DFT results

Task: estimate the PBEsol, from the optical spectrum result for Ca3Ni2Sn7 (Cmmm) (wavelength: 555, thickness: 200).
Answer: Drude plasma frequency 4.36 eV

Task: estimate the PBEsol result for the (112) surface of Nb3Pd (Cmmm).
Answer: surface energy per unit area 2.31 J/m²

Task: estimate the r2SCAN result for W4Mo5 (I4/mmm).
Answer: magnetization M 0.00 μB/atom

Q: What does r2SCAN's bands fitted to HSE06's (with spin-orbit coupling) give for In2S3 (R-3c)?
A: The band-gap energy of the bands employed, from HSE06 with spin-orbit coupling (SOC) is 1.47 eV.

Q: What does r2SCAN give for a (100)-oriented surface of Nb2CuAl3 (P4332)?
A: The work function φ is 4.15 eV.

In the lab, LiTaO3 (R3c) shows an electronic permittivity of 4.497 (single crystal, in the basal plane, 300 K, polarized infrared reflectivity).
Task: estimate the HSE06 result for LiNbO3-type LiTaO3.
Answer: clamped-ion dielectric permittivity ε(∞) 4.32, frequency of the lowest Γ-point optical mode 145 cm^-1 and top of the phonon spectrum at Γ with the LO–TO correction applied 933 cm^-1

Task: estimate the r2SCAN result for Y2CuGe4O12 (P-1).
Answer: thermal-conductivity-weighted median phonon mean free path at 300 K from r2SCAN BTE calculations 23.9 nm and 4-phonon to total scattering rate ratio for heat-carrying modes (phonon BTE, r2SCAN, 300 K) 15.2 %

Task: estimate the r2SCAN result for Cu3Au-type Zr3In.
Answer: London magnetic penetration depth of the defect-free crystal (r2SCAN plus any SOC correction) 63 nm, coherence length ξ of the defect-free superconductor from r2SCAN, with any correction for spin-orbit interaction 1063 nm, λ⟨ω²⟩ (r2SCAN, with any SOC correction) 110 meV² and r2SCAN logarithmically averaged phonon energy ħω_log, with the spin-orbit coupling correction if any 14.6 meV

Task: estimate the r2SCAN result for Rb2MgGeTe4 (I-42m).
Answer: ion-clamped dielectric constant (r²SCAN) 5.92

Q: What does the Boltzmann equation for a metal (r2SCAN, scaled by Ziman's formula, with PBEsol's spin-orbit correction) give for ScHf3 (P63/mmc)?
A: The ρph(77 K) from Ziman's formula (r2SCAN, with any SOC correction) is 8.65 μΩ·cm.

In experiments on Bi2Te2Se (R-3m), the band gap is 0.29 eV (maximum of Bi2Te3-Bi2Se3 solid solutions, near this composition).
Q: What does HSE06 give for kawazulite (Bi2Te2Se)?
A: The theoretical electronic band gap is 0.71 eV.

Q: What does G0W0 from r2SCAN, with spin-orbit coupling where it matters, averaged at 300 K, over all directions give for Mg2Cd2Te3Se (C2)?
A: The average effective mass of holes in one-shot GW is 0.706 m_0.

Task: estimate the r2SCAN result for the (100) surface of Tl2GeS3 (P-1).
Answer: ionization energy 5.23 eV

Task: estimate the HSE06 result for Ag2CuAsO4 (P1).
Answer: theoretical min. direct gap 1.66 eV, theoretical band gap with SOC 1.12 eV, ρ 6.12 g/cc and ΔE vs. competing phases 93 meV atom⁻¹

Q: What does r2SCAN give for CoIn8 (I422)?
A: The site magnetic moment (max.) is 0.67 μ_B, the magnetic polarization J is 0.03 T, the absolute DOS spin polarization at EF is 4 % and the energy of the lowest non-ferromagnetic order relative to the ferromagnetic state is 8 meV per magnetic atom.

Task: estimate the Boltzmann equation in the hybrid HSE06 result for Tl2Cu2SnTe4 (Fmm2).
Answer: HSE06 average phonon linewidth-to-frequency ratio at 300 K 16.1 %

Task: estimate the r2SCAN+rVV10 result for Ti2Ge (P-62m).
Answer: G 83 GPa and modulus of elasticity in tension 209 GPa

Q: What does rev-vdW-DF2 give for ZrSeS (P3m1)?
A: The ΔEf is -1.50 eV/atom.

Q: What does Boltzmann equation in r2SCAN give for Sc2GeSe (R-3m)?
A: The relative coherence contribution to the lattice thermal conductivity at 300 K (BTE, r2SCAN) is 0.91 % and the r2SCAN Boltzmann-equation mean phonon linewidth relative to frequency at 300 K is 0.62 %.

Task: estimate the r2SCAN+rVV10 result for the (1-10) surface of Li2Pt2Sn (P-1).
Answer: work function φ 2.92 eV

Q: What does r2SCAN give for Mg2ZnSeS2 (Cmc21)?
A: The theoretical min. direct gap is 3.38 eV.

Q: What does r2SCAN give for BeCdGe2As4 (I-4)?
A: The smallest zone-centre mode Grüneisen parameter γi (ω > 50 cm⁻¹) is -1.03, the Grüneisen constant of the highest-wavenumber vibration at the Brillouin zone centre is 1.65, the slope of wavenumber versus pressure for the highest mode at the Brillouin zone centre is 11.40 cm⁻¹ per GPa, the maximum zone-center phonon frequency without the nonanalytic correction is 470 cm^-1, the pressure coefficient of the highest-frequency Raman mode is 11.40 cm⁻¹ per GPa and the bulk modulus under hydrostatic pressure is 68 GPa.

Task: estimate the strained cells' levels (r2SCAN, without spin-orbit coupling) result for Ga4Sb2S9 (P-3c1).
Answer: conduction-band deformation potential 1.5 eV

Q: What does r2SCAN+rVV10, without spin-orbit coupling, at 300 K give for SrSbO2Cl (Cmcm)?
A: The electron density-of-states effective mass is 1.29 m_0 and the density of states effective mass of holes mdh is 6.28 m_0.

Q: What does HSE06 give for Zn2AlO2N (Pca21)?
A: The theoretical min. direct gap is 3.07 eV.

Task: estimate the HSE06 result for KGa3 (I-4m2).
Answer: theoretical electronic band gap 0.56 eV

Task: estimate the r2SCAN result for MnCu4Sn (F-43m).
Answer: ΔEf -0.04 eV/atom

Q: What does AMSET without the carriers' screening of phonons (r2SCAN's bands fitted to HSE06's, with spin-orbit coupling) give for BeIn2O4 (Pnma)?
A: The electron mobility at 900 K (AMSET) is 15 cm² V⁻¹ s⁻¹, the maximum n-type power factor at 900 K (AMSET) is 2.5 μW/(cm K²), the AMSET thermopower at n = 10¹⁹ cm⁻³ and T = 900 K is -272 uV/K, the peak n-type ZT at 900 K with an assumed lattice thermal conductivity is 0.19, the μe (AMSET, 900 K, second-best axis) is 14 cm² V⁻¹ s⁻¹ and the inverse electron lifetime due to polar phonons in the impurity-free crystal at 900 K is 361.6 per ps.

Measurements on Nb4AlC3 (P63/mmc) find a shear modulus of 127 GPa and a Young's modulus of 306 GPa.
Q: What does r2SCAN give for Nb4AlC3 (P63/mmc)?
A: The G is 154 GPa and the modulus of elasticity in tension is 376 GPa.

Q: What does r2SCAN+rVV10 with independent particles and HSE06's gap, at long wavelengths give for MgHgTe2 (I-42d)?
A: The IPA birefringence Δn(0) in the static limit is 0.010 and the static refractive index in the independent-particle approximation is 2.73.

Task: estimate the r2SCAN result for Fe4Pd5 (I4/mmm).
Answer: site magnetic moment (max.) 3.30 μ_B, magnetic polarization J 1.34 T, absolute DOS spin polarization at EF 71 % and energy of the lowest non-ferromagnetic order relative to the ferromagnetic state 32 meV per magnetic atom

Q: What does r2SCAN give for NdP3O9 (C2221)?
A: The bulk modulus K is 76 GPa.